Q: What does rVV10 give for C5H10N2O5 (C2/c) (at 1.5 GPa) (remark: doubtful)?
A: The hole effective mass (harmonic mean over directions) is 8.145 m₀.

Q: What does HSE06 give for MgGeIn2O5 (P3m1, trigonal) (remark: doubtful)?
A: The hole effective mass (harmonic mean over directions) is 1.858 m₀.

Q: What does optB86b-vdW give for SnTiF6 (Fm-3m)?
A: The hole effective mass (harmonic mean over directions) is 0.640 m₀.

Task: estimate the r2SCAN result for AlGa4AsSb4 (Imm2, orthorhombic).
Answer: hole effective mass (harmonic mean over directions) 0.093 m₀

Task: estimate the GLLB-SC result for ordered In0.75Ga0.25Se (P3m1, trigonal) ([11-20] axis strained uniaxially by -2.4%).
Answer: hole effective mass (harmonic mean over directions) 0.264 m₀

Q: What does PBEsol give for Na2Se (Pn-3m, cubic) (lattice parameters set to Ag2Se values)?
A: The hole effective mass (harmonic mean over directions) is 0.736 m₀, the elastic stiffness constant C11 is 29.63 GPa, the elastic stiffness constant C12 is 52.01 GPa and the elastic stiffness constant C44 is -12.71 GPa.

Q: What does r2SCAN give for Zn2MgCd3Se5Te (Cm, monoclinic)?
A: The hole effective mass (harmonic mean over directions) is 0.308 m₀.

Q: What does PBEsol give for SnBa6O8 (Fm-3m, cubic) (remark: doubtful)?
A: The hole effective mass (harmonic mean over directions) is 1.050 m₀.

Q: What does r2SCAN+D3(BJ)-ATM give for AlSr2BaO4F (I4/mcm, tetragonal)?
A: The hole effective mass (harmonic mean over directions) is 1.914 m₀.

Q: What does optPBE-vdW give for InCuIrTa (F-43m, cubic) (remark: doubtful: the gap is so narrow that the bands may be inverted)?
A: The hole effective mass (harmonic mean over directions) is 0.754 m₀.

Q: What does SCAN give for PtSSe (P63mc, hexagonal)?
A: The hole effective mass (harmonic mean over directions) is 0.996 m₀.

Task: estimate the r2SCAN result for PbCsBr3 (P4/mbm, tetragonal) (under biaxial strain of +2.4% in the (001) plane).
Answer: hole effective mass (harmonic mean over directions) 0.234 m₀, strain energy 4.664 meV/atom and ⟨σ∥⟩ (tension positive) 0.784 GPa
In the lab, unstrained PbCsBr3 (Pnma) shows a hole mass of 0.26 m_e (angle-resolved photoelectron spectroscopy).